Calculated properties

- SnGe₃O₈ in P2/m: HLE17 calculated lowest direct bandgap 1.630 eV
- chalcopyrite copper aluminum telluride, -1.5% equibiaxial strain in (100): r2SCAN0 calculated lowest direct bandgap 3.066 eV, strain-induced change in total energy 3.187 meV per atom, average in-plane stress (tensile positive) -1.210 GPa [observed: unstrained CuAlTe2 (I-42d): band gap 2.06 eV]
- CsNaLi4AsP in Pmm2: DD-RSH-CAM calculated lowest direct bandgap 1.282 eV
- orthorhombic lanthanum orthotantalate, (010) biaxial strain, ε∥ = -3.6%, ε⊥ = 0: HSE06 calculated lowest direct bandgap 5.022 eV
- scandium orthovanadate in P2/c, ε = -2.4% along [010], all other strain components zero: LDA calculated lowest direct bandgap 1.988 eV [observed: unstrained ScVO4 (I41/amd): optical gap 3.49 eV (77 K, lowest band of the luminescence excitation spectrum)]
- NaRb₂TlBr₆ in R3̄: r2SCAN+rVV10 calculated lowest direct bandgap 1.688 eV
- LiNbOsPb in F4̄3m: mBEEF calculated lowest direct bandgap 1.474 eV
- SrZrAs₂O₈ in C2/m, pressurized to 12 GPa: HSE06 calculated lowest direct bandgap 5.662 eV
- TiCl4 in I-42m: PBEsol0 calculated lowest direct bandgap 5.633 eV
- Pb₆CdSe₇ in I4/mmm, +0.5% equibiaxial strain in (110): GW (G0W0@r2SCAN) calculated lowest direct bandgap 0.969 eV
- CaMo₂O₄ in I4₁/amd, [100] axis strained uniaxially by +3.6%: LAK calculated lowest direct bandgap 1.197 eV
- Sc₂ZnGeO₆ in R3: HISS+SOC calculated lowest direct bandgap 6.459 eV
- boron iodide in P6₃/m: DD-RSH-CAM calculated lowest direct bandgap 5.467 eV
- silver aluminum disulfide in P3m1: HSE06 calculated lowest direct bandgap 2.949 eV [observed: AgAlS2 (I-42d): band gap 3.13 eV (single crystal, room-temperature gap)]
- AlN in F-43m, +1.2% shear strain between [001] and [110]: BEEF-vdW calculated lowest direct bandgap 4.107 eV [observed: AlN (F-43m): smallest direct gap 5.93 eV (film, spectroscopic ellipsometry)]
- AlAsO4 in I-4, +2% biaxial strain in the (001) plane: DD-r2SCANH calculated lowest direct bandgap 9.394 eV
- Ag₂GeCdCl₆ in R3: PBEsol calculated lowest direct bandgap 2.563 eV
- CsK₂TlCl₄ in P2/m: B3PW91 calculated lowest direct bandgap 5.624 eV
- RbInO₂ in R3̄m: evGW0@PBEsol calculated lowest direct bandgap 3.906 eV
- bismuth triselenide in R3̄c, constrained to the Bi₂S₃ lattice: r2SCAN+D4 calculated lowest direct bandgap 1.042 eV [observed: unstrained Bi2Se3 (rhombohedral, R-3m): band gap 0.3 eV (single crystal)]
- Rb₃La₃S₃Te₂Se in Cm, constrained to the K₃La₃S₃Te₂Se lattice: PBEsol calculated lowest direct bandgap 2.078 eV
- SiSn in Imm2, pressurized to 4 GPa: r2SCAN calculated lowest direct bandgap 0.247 eV
- magnesium carbodiimide in R3̄m, [112̄0] axis strained uniaxially by -1%: DD-r2SCANH calculated lowest direct bandgap 7.288 eV
- Mg5HgSe4Te2 in P3m1: PBEsol calculated lowest direct bandgap 0.523 eV
- InAl₂N₃ in P3̄m1, pressurized to 6 GPa: HSE06 calculated lowest direct bandgap 4.467 eV
- PbTe2 in Pnnm: HSE06 calculated lowest direct bandgap 0.908 eV
- RhPSe in P2₁3: mBJ calculated lowest direct bandgap 1.850 eV
- BaHfN₂ in I4̄2d, constrained to the BaTiN₂ lattice: GLLB-SC calculated lowest direct bandgap 4.357 eV [observed: unstrained BaHfN2 (P4/nmm): smallest direct gap 2.18 eV (298 K, diffuse reflectance)]
- K₂TlAsCl₆ in R3, (112̄0) biaxial strain, ε∥ = +1.6%, ε⊥ = 0: HSE06 (remark: doubtful: the cells may differ in a second way, such as a distortion that only some of them made, so their differences needn't come from the stated change) calculated lowest direct bandgap 3.300 eV
- NaLuTe₂ in R3̄m: PBEsol calculated lowest direct bandgap 2.236 eV
- wolframite-type GaTaO4 in P2/c, +1.2% biaxial strain in the (001) plane: PBEsol calculated lowest direct bandgap 3.680 eV
- GaAlInB2N5 in Cm, -2.4% biaxial strain in the (001) plane: GW (G0W0@r2SCAN) calculated lowest direct bandgap 3.336 eV